Within LDA, rock-salt ZrN in Fm-3m is found to have a cell volume per atom of 11.6 Å³/atom. Experimentally, it has a volume of 11.99 Å³/atom (diffraction).
Within PBEsol, Ag2Li2OI2 in I4/mmm is found to have a cell volume per atom of 20.6 Å³/atom.
Al in I41/amd was studied in r²SCAN, where its cell volume per atom equals 18.7 Å³/atom. When Al (Fm-3m) is measured, the volume is 16.41 Å³/atom (diffraction).
Within PBE, MgZnO2 in P-4m2 (+1.2% biaxial strain in the (100) plane) is found to have a cell volume per atom of 12.4 Å³/atom.
Within PBE, CsInCl3 in P63/mmc is found to have a cell volume per atom of 34.4 Å³/atom.
Within PBE, Ga7P4As2Sb in R3m (-1.5% uniaxial strain along [0001]) is found to have a cell volume per atom of 22.7 Å³/atom.
Ti2WGe6 in C222 (-1.5% biaxial strain in the (001) plane) was studied in PBEsol, where its cell volume per atom equals 14.8 Å³/atom.
beta-Cu2P2O7 in C2/m (+1% biaxial strain in the (100) plane) was studied in CHGNet 0.3.0 (machine-learned potential) (remark: not the ground state), where its cell volume per atom equals 11.8 Å³/atom. In the lab, unstrained Cu2P2O7 (C2/m) shows a volume of 10.91 Å³/atom (diffraction).